| Compound | Space group | Theory | Mean atomic volume [Å³ per atom] | experimental value |
|---|---|---|---|---|
| Pb2MnHfO6 | Fm-3m | r²SCAN | 12 | - |
| wurtz-stannite AgCd2GaS4 | - | HSE | 24 | volume 23.30 Å³/atom (293 K, diffraction) |
| LiTl2InF6 | Fm-3m | HSE | 15 | - |
| KMnBr3 | Pnma | r2SCAN+U+rVV10 | 29 | - |